Computed values

Y2Cr5Mn (space group R3m) was studied in PBE, where its largest single-site spin moment (m_max) equals 0.000 Bohr magnetons.
HfSnO4 (space group R-3m) was studied in SevenNet-l3i5 (machine-learned potential), where its volume per atom equals 11.2 Å³/atom.
Within r2SCAN, ordered PbS0.875Se0.125 (space group P2/m) (ε_biax = -1.5% in the (001) plane) is found to have a d_max from S to its first coordination shell of 3.002 Å and an ε⊥ (normal to the (001) plane) of 1.533 %.
Within LDA, Mo2ReS5Se (space group P3m1) is found to have an electronic density of states near the Fermi level (within about 0.2 eV) of 0.406 states/eV per atom, a spin polarization near the Fermi level of 10.30 % and a largest single-site spin moment (m_max) of 0.317 Bohr magnetons.
TiNbAlC (space group P-3m1) (-4.5% [0001] uniaxial strain) was studied in PET-OMat-S (machine-learned potential), where its elastic strain energy equals 22.27 meV atom⁻¹ and its σ (uniaxial, tension positive) equals -10.69 GPa.
BaAlSiH (space group P3m1) was studied in SCAN, where its volume per atom equals 21.3 Å³/atom.
CoNiGeSi (space group P4mm) (ε_biax = +3% in the (100) plane) was studied in RPBE, where its electronic density of states near the Fermi level (within about 0.2 eV) equals 0.513 states/eV per atom and its Fermi-surface average of vF equals 3.239 10⁵ m/s.
Within PET-OMat-S (machine-learned potential), GeSi3C3Sn (space group Pm) is found to have a volume per atom of 14.2 Å³/atom.
Within MACE-MPA-0 (machine-learned potential), ordered Ni2In1.5Al1.5 (space group P2/m) (+1.2% [100] uniaxial strain) is found to have a volume per atom of 16.1 Å³/atom.
In3Cu5O4 (space group C2/m) was studied in PBE, where its incompressibility equals 47 GPa.
TiSiN2O (space group Cc) (ε_biax = +1.2% in the (001) plane) was studied in LDA, where its volume per atom equals 14.0 Å³/atom.
YFe3 (space group R-3m) (ε_biax = +1% in the (0001) plane) was studied in PBEsol, where its ε⊥ (normal to the (0001) plane) equals -0.678 %.
K2WO4 (space group C2/m) (at 9 GPa) was studied in PBEsol, where its computed VBM–CBM gap equals 4.60 eV.
CoMo (space group Pm-3m) (cell parameters taken from WMo) was studied in revTPSS (remark: doubtful), where its Fermi-surface average of vF equals 4.034 10⁵ m/s.
MgCd2S3 (space group P63mc) was studied in PET-MAD-S 1.6 (machine-learned potential), where its volume per atom equals 24.5 Å³/atom.
Ag (at 5 GPa) was studied in LDA, where its electronic density of states near the Fermi level (within about 0.2 eV) equals 0.267 states/eV per atom, its Fermi-surface average of vF equals 14.07 10⁵ m/s, its direction-averaged ωp equals 9.143 eV and its directionally averaged resistivity–mean free path product equals 8.416 10⁻¹⁶ Ω m². As measured, Ag (Fm-3m) at ambient pressure has a plasma energy of 9.1 eV (Drude, interband term separate).
A 2D form of TaSe2 was studied in PBEsol, where its electronic density of states near the Fermi level (within about 0.2 eV) equals 0.792 states/eV per atom.
WRu2 (space group P-3m1) (cell parameters taken from WMo2) was studied in PBE, where its electronic density of states near the Fermi level (within about 0.2 eV) equals 1.011 states/eV per atom and its Fermi-surface average of vF equals 3.443 10⁵ m/s.
CaPdF4 (space group I4/mcm) was studied in rSCAN, where its computed VBM–CBM gap equals 1.40 eV.
RbSr3AsSe2 (space group P4/mmm) (-1% biaxial strain in the (001) plane) was studied in vdW-DF-cx, where its volume per atom equals 35.2 Å³/atom.
Within PET-OMat-S (machine-learned potential), Re2MoO9 (space group I4/mmm) (I4/mmm atomic arrangement with 67% mixed pairs) is found to have a highest zone-center phonon frequency of the computed cell of 1029 cm-1 and a relative energy E_rel (reference: P4/mmm ordering) of 1.540 meV atom⁻¹.
Y3Sc3FeSb2 (space group Amm2) (-1% [010] uniaxial strain) was studied in PET-OMat-S (machine-learned potential), where its volume per atom equals 24.4 Å³/atom.
Within PET-OMat-S (machine-learned potential), rutile NiF2 (ε_biax = +1.2% in the (001) plane) is found to have a volume per atom of 11.7 Å³/atom. When unstrained NiF2 (P42/mnm) is measured, the volume is 11.11 Å³/atom (diffraction).
LiMnAs (space group P4/nmm) was studied in rSCAN, where its largest single-site spin moment (m_max) equals 4.073 Bohr magnetons. Experimentally, LiMnAs (P4/nmm) has an ordered moment of 3.72 μB (for Mn, at 1.6 K, by neutron diffraction, on a powder).
Within TPSS, Mn2AsBr (space group P3m1) (on the lattice of Mn2PBr) is found to have a net spin moment of 0.00 μB/atom.
Within PET-OMat-S (machine-learned potential), Ca6BiSiN2 (space group Fm-3m) (remark: without LO-TO splitting) is found to have a top zone-centre optical mode of 392 cm-1.
Al4Te (space group P42/nmc) was studied in r2SCAN, where its electronic density of states near the Fermi level (within about 0.2 eV) equals 0.411 states/eV per atom.
PtMoS2Te2 (space group P3m1) was studied in r2SCAN+rVV10, where its electronic density of states near the Fermi level (within about 0.2 eV) equals 0.491 states/eV per atom.
Within PBEsol, PdAu3 (space group I4/mmm) (-1.5% uniaxial strain along [001]) is found to have an electronic density of states near the Fermi level (within about 0.2 eV) of 0.322 states/eV per atom, a Fermi-surface average of vF of 9.282 10⁵ m/s, an elastic strain energy of 0.535 meV atom⁻¹ and a σ (uniaxial, tension positive) of -0.603 GPa.
monoclinic ZrO2 (-2.25% biaxial strain parallel to (010), zero out-of-plane strain) was studied in LDA, where its d_max from Zr to its first coordination shell equals 2.170 Å.
Within MACE-MPA-0 (machine-learned potential), In2NP (space group P3m1) is found to have a min. optical phonon freq. at Γ (imag. as negative) of 62.50 cm-1.
Within LDA, ordered SnS1.75Se0.25 (space group Cm) (remark: doubtful) is found to have an effective mass of electrons of 0.31 m_e.